First-principles data

When rhombohedral NbNaO<sub>3</sub> (R3c) is calculated with PET-OMat-S (machine-learned potential), the shear modulus (Hill average) is 43.82 GPa, the Young's modulus (Hill average) is 114.7 GPa, the elastic constant C11 is 187.3 GPa, the elastic constant C12 is 64.98 GPa, the elastic constant C13 is 56.13 GPa and the elastic constant C33 is 171.1 GPa.

We ran DFT (LDA) on orthorhombic Ge<sub>2</sub>Si (Pmn2<sub>1</sub>) and found that its shear modulus (Hill average) is 56.41 GPa, its Young's modulus (Hill average) is 137.7 GPa, its Poisson's ratio (Hill average) is 0.220, its Vickers hardness (empirical estimate) is 8.519 GPa and its longitudinal speed of sound in a polycrystal is 5.918 km/s.

We ran DFT (PBEsol) on a two-dimensional (2D) nanosheet of SnSeS (biaxial in-plane strain ε = +1.5%) and found that its ionization potential is 6.41 eV.

In experiments on PdCo (alloy, Fm-3m), the saturation moment per atom is 1.165 μB (magnetic induction). When hexagonal PdCo (P-6m2) is calculated with optB88-vdW, the magnetic moment is 1.06 μB/atom.

When HfO2 (Pca21) (+2% biaxial strain in the (001) plane, other dimensions held) is calculated with DFT (PBEsol) (remark: doubtful), the energy relative to the unstrained cell is 13.72 meV/atom.

When Cs2LiScCl6 (R-3m, #166) is calculated with DFT (PBE), the hole mass (harmonic mean over directions) is 1.688 m_e.

When orthorhombic Zn<sub>2</sub>MgO<sub>3</sub> (Imm2) (+2.4% strain applied along the [001] axis) is calculated with SevenNet-0 (machine-learned potential), the volume is 12.4 Å³/atom.

We ran DFT (LDA) on monoclinic GeSiN<sub>2</sub>O (Cm) ((001)-plane biaxial strain: -1.5%) and found that its calculated band gap is 3.86 eV.

We ran DFT (PBE) on trigonal ReMoS<sub>3</sub>Se (P3m1) (+3.6% biaxial (0001) strain at constant perpendicular cell length) (remark: doubtful) and found that its density of states within about 0.4 eV of the Fermi level is 0.469 states/eV per atom and its spin polarisation near the Fermi level is 17.95 %.

When tetragonal NbLuO<sub>4</sub> (P-4m2) is calculated with DFT (PBE) (remark: without LO-TO splitting), the highest zone-center phonon is 622 cm-1.

As measured, Ru (P63/mmc) has a volume of 13.55 Å³/atom (diffraction). We ran DFT (PBEsol) on face-centered cubic Ru and found that its volume is 13.4 Å³/atom.

We ran PET-OMAD-S (machine-learned potential) on monoclinic TaScO<sub>4</sub> (C2/c) and found that its shear modulus (Hill average) is 64.51 GPa, its Young's modulus (Hill average) is 170.8 GPa, its Poisson's ratio (Hill average) is 0.324, its longitudinal speed of sound in a polycrystal is 5.794 km/s, its transverse speed of sound in a polycrystal is 2.958 km/s and its elastic Debye temperature is 445.2 K.